Q: What does vdW-DF2 give for KO2Cl (Cmcm)?
A: The cell volume per atom is 19 Å3/atom.
When it is measured, the volume is 18.07 Å³/atom (293 K, diffraction).

Q: What does rVV10 give for Ga4Se3S (Pm)?
A: The calculated band gap is 0.5 eV.